formula & space group & system & expt. & theory & calculated band gap E_g [eV] \\
\hline
NbGa & I41/amd, no. 141 & (001) surface plane, 9.8 Å thick layer & - & HSE06 & 0.00 \\
LaAu4 & I4/mmm, no. 139 & - & - & optB86b-vdW & 0.00 \\
Cd2OSe & I-42d & (110) surface, 7.9 Å film & - & HSE06 & 1.71 \\
RuPt2Au & R-3m & (11-20) surface, 5.5 Å film & - & PBEsol & 0.00 \\
BaSrSnO4 & Cmcm, no. 63 & - & - & HSE12 & 4.94 \\
Ca3Mg2Ga4 & C2/m, no. 12 & (010) surface plane, 9.0 Å thick layer & - & LDA & 0.00 \\
W2NiP3 & C2/m, no. 12 & (100) surface plane, 18.2 Å thick layer & - & r²SCAN & 0.00 \\
SnTiO3 & P21/m, no. 11 & (010) surface plane, 7.5 Å thick layer & bulk SnTiO3 (R-3): band gap = 1.82 eV (powder, diffuse reflectance) & PBEsol & 2.59 \\